When a neutral O vacancy in rutile GeO2 (P42/mnm) (24-atom cell) is calculated with HSE06@PBE, the calculated widest band gap in the vicinity of the Fermi level is 2.115 eV and the calculated energy gap between occupied and unoccupied states is 2.115 eV. Experiment gives undoped GeO2 (rutile, P42/mnm) a band gap of 4.68 eV (10 K, optical absorption).
When the indium aluminum oxide InAlO$_{3}$ (R32, #155) is calculated with HSE06@PBE, the calculated widest band gap in the vicinity of the Fermi level is 4.183 eV and the calculated energy gap between occupied and unoccupied states is 4.183 eV.
We ran r2SCAN on Nb at the Ti position ($\mathrm{Nb_{Ti}}$) in barium metatitanate (BaTiO$_{3}$) (Pmm2, #25) (doped with 25% niobium and biaxially strained by -1% in the (100) plane) and found that its calculated widest band gap in the vicinity of the Fermi level is 2.338 eV and its calculated energy gap between occupied and unoccupied states is 0.000 eV. Experimentally, undoped BaTiO3 (tetragonal, P4mm) has a band gap of 3.3 eV.
When ScInN2 (P4/nmm) is calculated with PBEsol, the calculated widest band gap in the vicinity of the Fermi level is 0.396 eV and the calculated energy gap between occupied and unoccupied states is 0.396 eV.
When the gallium aluminum oxide GaAlO$_{3}$ (R-3, #148) is calculated with HSEsol, the calculated widest band gap in the vicinity of the Fermi level is 5.883 eV and the calculated energy gap between occupied and unoccupied states is 5.883 eV. Experimentally, GaAlO3 (alloy, R-3c) has a band gap of 6.45 eV (film, XPS energy-loss onset).
When Br3 Cs2 I3 Mg2 (Pm, #6) is calculated with PBE+D3, the calculated widest band gap in the vicinity of the Fermi level is 3.434 eV and the calculated energy gap between occupied and unoccupied states is 3.434 eV.
When the indium aluminum arsenide In$_{3}$Al$_{2}$As$_{5}$ (Cm, #8) is calculated with r2SCAN, the calculated widest band gap in the vicinity of the Fermi level is 0.934 eV and the calculated energy gap between occupied and unoccupied states is 0.934 eV.
When a neutral Hf-on-Ge antisite defect ($\mathrm{Hf_{Ge}}$) (site 2 of 2) in Ge2 Hf1 O8 Sn1 (Cmm2, #35) (calculated in a cell of 24 atoms) is calculated with revTPSS, the calculated widest band gap in the vicinity of the Fermi level is 2.547 eV and the calculated energy gap between occupied and unoccupied states is 2.547 eV.
When the indium gallium phosphide In$_{4}$GaP$_{5}$ (Cm, #8) is calculated with r²SCAN+rVV10, the calculated widest band gap in the vicinity of the Fermi level is 0.853 eV and the calculated energy gap between occupied and unoccupied states is 0.853 eV. When Ga0.2In0.8P (alloy, F-43m) is measured, the band gap is 1.54 eV (single crystal, 300 K, direct, absorption).
We ran PBEsol on Zn substituting for Na in TlNaF2 (R-3m) (1 in 7) and found that its calculated widest band gap in the vicinity of the Fermi level is 2.057 eV and its calculated energy gap between occupied and unoccupied states is 0.000 eV.
When Zr at the Hf position ($\mathrm{Zr_{Hf}}$) in baddeleyite-type hafnium(IV) oxide (12.5% Zr-doped) is calculated with HSE06@PBE, the calculated widest band gap in the vicinity of the Fermi level is 5.816 eV and the calculated energy gap between occupied and unoccupied states is 5.816 eV. In the lab, undoped HfO2 (monoclinic, P21/c) shows a band gap of 5.7 eV.
We ran LDA on a neutral K-on-Na antisite defect ($\mathrm{K_{Na}}$) in potassium sodium iodide KNaI$_{2}$ (R-3m, #166) (calculated in a cell of 28 atoms) and found that its calculated widest band gap in the vicinity of the Fermi level is 3.559 eV and its calculated energy gap between occupied and unoccupied states is 3.559 eV.